DFT results

compound & symmetry & case & method & computed smallest valence-to-conduction band gap at the same k-point [eV] & experiment \\
\hline
tetragonal Hf2SnSiO8 & I-4m2 & +3% (100) biaxial strain & PBE0@PBE & 5.605 & - \\
monoclinic H4MgZnO4 & C2/m & +1.5% uniaxial deformation along [010] & DFT-LDA & 3.728 & - \\
rhombohedral Sc2GaAlSe6 & R3 & - & r2SCAN0 & 3.101 & - \\
rhombohedral GeScInS4 & R3m & - & HSEsol & 1.616 & - \\
cubic LaAlO3 & Pm-3m & +1.5% biaxial strain in the (110) plane & HSE06@PBE & 5.150 & unstrained LaAlO3 (R-3c): band gap 5.6 eV (single crystal, optical measurement) \\
monoclinic ScIn2GaN4 & Cm & - & GW (G0W0 from PBE) & 1.699 & - \\
bayerite H3AlO3 & P21/c & - & PBE0@PBE & 8.238 & - \\
InAl2N3 & Cc & - & DFT (PBEsol) & 2.029 & - \\